Calculated properties

crystal	symmetry	case	measured	theory	result
rhombohedral Y₃IrO	R-3c, No. 167	-	-	PBEsol	average DOS within approximately ±0.2 eV of the Fermi level 0.811 states/eV per atom
RhSn2	Cmce	+2% uniaxial strain along [100]	unstrained RhSn2 (I4/mcm): volume 19.25 Å³/atom (diffraction)	PET-MAD-S 1.6 (machine-learned potential)	average volume per atom 20.6 A^3/atom
tetragonal RuO₄	I-42m, No. 121	-	-	HSE06+D3	bulk elastic modulus 9 GPa
ZnGeO3	R32	-	-	r2SCAN+rVV10	formation energy -1.77 eV/atom
monoclinic ZrMo₂S₈	C2/m, No. 12	-	-	rev-vdW-DF2	computed band gap Eg 0.00 eV
AgScInAl	Pmmm	-0.75% uniaxial strain along [010]	-	rSCAN	average DOS within approximately ±0.2 eV of the Fermi level 0.495 states/eV per atom; Fermi-surface average of vF 6.504 10⁵ m/s
rhombohedral LiNGeO	R-3, No. 148	-	-	evGW0@PBEsol	computed band gap Eg 2.55 eV
tetragonal Ti₂FeIr₂CuGa₂	P-4m2, No. 115	ε_biax = -0.5% in the (001) plane	-	PBEsol	perpendicular strain ε⊥ along the (001) normal 0.570 %
rhombohedral BiGaTe₃	R3m, No. 160	-	-	r2SCAN	average volume per atom 29.8 A^3/atom
trigonal Ce₂TiO₆	P-3m1, No. 164	-	-	MACE-MPA-0 (machine-learned potential)	average volume per atom 12.2 A^3/atom
trigonal B₆PN₃Sb₂	P3m1, No. 156	-	-	rSCAN	average DOS within approximately ±0.4 eV of the Fermi level 0.189 states/eV per atom
monoclinic Ba₂SbAsO₆	Cm, No. 8	-	-	r2SCAN	effective mass of electrons 0.38 m_0
trigonal Co₂Cu₇	P-31m, No. 162	-	-	HSE06	average DOS within approximately ±0.2 eV of the Fermi level 0.267 states/eV per atom; spin polarization near the Fermi level -14.76 %; max. atomic spin moment ms 1.978 μB
YLu2TaO7	Cmcm	-	-	r2SCAN	computed band gap Eg 3.76 eV
Ta2CrWN2	P21/m	-	-	r2SCAN	mean first-shell distance ⟨R⟩ for the Cr site 2.098 angstrom
tetragonal ZrHf₄Co	P4/mmm, No. 123	-2.4% [001] uniaxial strain	-	PBEsol	average DOS within approximately ±0.2 eV of the Fermi level 1.050 states/eV per atom; stress along the uniaxial loading direction (positive for tension) -2.259 GPa